We ran LDA (VWN) on tetragonal CsPb2F5 [I4/mmm] (+1.6% strain along the [100] axis, no transverse cell relaxation) and found that its calculated lowest direct band-gap energy E_dir is 3.533 eV.
When rocksalt MgTe (at a pressure of 2 GPa) is calculated with SCAN, the calculated electronic band gap is 0.96 eV. In the lab, MgTe (F-43m) at ambient pressure shows a band gap of 3.6 eV.
We ran r2SCAN on orthorhombic CaRu2C2 [Fddd] and found that its V/N is 13.4 Å^3/atom.
When rhombohedral CsAsTe2 [R3m] is calculated with TPSS, the formation enthalpy is -0.40 eV atom⁻¹.